When In$_2$AlBAs$_4$ in Amm2, no. 38 (+2.25% (001) biaxial strain) is calculated with N12, the calculated band gap is 0.00 eV. When Zn$_2$GaAl$_3$O$_8$ in R$\bar{3}$m, no. 166 is calculated with B3PW91, the calculated band gap is 5.80 eV. In the lab, LuVO4 (I41/amd) shows a band gap of 3.87 eV (luminescence excitation spectra). When zircon LuVO$_4$ is calculated with DFT (PBEsol), the calculated band gap is 2.88 eV. We ran HSE12s+SOC on Sc$_2$HfCu in P4/mmm, no. 123 (+1% [001] uniaxial strain) and found that its calculated band gap is 0.00 eV. Measurements on Mg0.5Zn0.5O (alloy) find a band gap of 4.5 eV (film, metastable solid solution). We ran HSE12s on ordered Mg$_{0.5}$Zn$_{0.5}$O in I4$_1$/amd, no. 141 and found that its calculated band gap is 4.16 eV. When Mg$_2$HgSTe$_2$ in Imm2, no. 44 is calculated with WC, the calculated band gap is 0.87 eV. When PdAlF$_6$ in C2/m, no. 12 is calculated with HSE06 hybrid DFT, the calculated band gap is 0.00 eV. We ran HISS on MnInAl$_2$ in I4/mmm, no. 139 and found that its calculated band gap is 0.00 eV. When YSc$_2$InN$_4$ in I4/mmm, no. 139 (under uniaxial strain of +2% in the [110] direction, other dimensions fixed) is calculated with DFT-LDA, the calculated band gap is 0.56 eV. We ran CAM-B3LYP on CsNaMg$_2$P$_2$ in P4mm, no. 99 and found that its calculated band gap is 4.49 eV. We ran r2SCAN meta-GGA on BeZnSeTe in Pmm2 (+1.5% uniaxial strain along [001]) and found that its calculated band gap is 1.89 eV. When Pt2ZrS4Te2 in P3m1 (on the lattice of Hf2ZrS4Te2) is calculated with optB88-vdW, the calculated band gap is 0.00 eV. We ran DD-RSH-CAM on CdAlNO in Pmc21 (on the lattice of ZnAlNO) and found that its calculated band gap is 3.33 eV. When InBr$_2$ in C2/m, no. 12 is calculated with r2SCAN+D3(BJ), the calculated band gap is 2.63 eV. We ran HSE06 hybrid DFT on Pt$_9$CdIn$_2$ in P$\bar{3}$m1, no. 164 and found that its calculated band gap is 0.00 eV. In the lab, MgTe (F-43m) at ambient pressure shows a band gap of 3.6 eV. When MgTe in R3m, no. 160 (at 0.5 gigapascals) is calculated with LC-ωPBE, the calculated band gap is 7.92 eV. Experimentally, MgB2 (P6/mmm) has a band gap of 0 eV (a metal, no gap). We ran PBEsol+SOC on AlB2-type MgB$_2$ in P6/mmm, no. 191 and found that its calculated band gap is 0.00 eV. We ran HSEsol on ScIn3 in I4/mmm (on the lattice of YIn3) and found that its calculated band gap is 0.00 eV. We ran r2SCAN meta-GGA on HgAu$_2$ZnGa in P3m1, no. 156 and found that its calculated band gap is 0.00 eV. We ran DSH on Li$_8$Po$_3$Te in Pm$\bar{3}$m, no. 221 and found that its calculated band gap is 3.32 eV. When In$_6$PAs$_5$ in P3m1, no. 156 is calculated with DFT (PBEsol), the calculated band gap is 0.00 eV. When Y2Co2RhSi in C2/m is calculated with vdW-DF-cx, the calculated band gap is 0.00 eV. When Cd7Se3Te4 in R3m (on the lattice of Hg7Se3Te4) is calculated with r2SCAN meta-GGA, the calculated band gap is 0.60 eV. When GaAlO3 (alloy, R-3c) is measured, the band gap is 6.45 eV (film, XPS energy-loss onset). We ran HSE06 hybrid DFT on GaAlO$_3$ in R32, no. 155 and found that its calculated band gap is 6.03 eV. When RbY$_2$TlSe$_4$ in P$\bar{6}$m2, no. 187 is calculated with MS2, the calculated band gap is 1.89 eV. When ScGaO$_3$ in C2/m, no. 12 is calculated with mBJ, the calculated band gap is 4.72 eV. When Zr$_2$VCN in C2, no. 5 is calculated with HSE12s, the calculated band gap is 0.00 eV. When SrAu$_3$Ga$_2$ in P6/mmm, no. 191 is calculated with MS1, the calculated band gap is 0.00 eV. We ran SG4 on NbIrIn in P$\bar{6}$2m, no. 189 and found that its calculated band gap is 0.00 eV. When MoRuIrO6 in P3m1 is calculated with mBEEF, the calculated band gap is 0.00 eV. We ran HSE06 hybrid DFT on InAuNiSn in P3m1, no. 156 (+1.5% equibiaxial strain in (11$\bar{2}$0), other strain components zero) and found that its calculated band gap is 0.00 eV. When Li$_5$Se in P$\bar{6}$2m, no. 189 is calculated with HISS, the calculated band gap is 0.00 eV.